DFT results

formula; symmetry; functional; static dielectric constant ε0; observed
Ba2GdNbO6; I4/m; r2SCAN+D4, with HSE06's ε∞; 44.3; static permittivity = 40 (Hakki-Coleman resonator)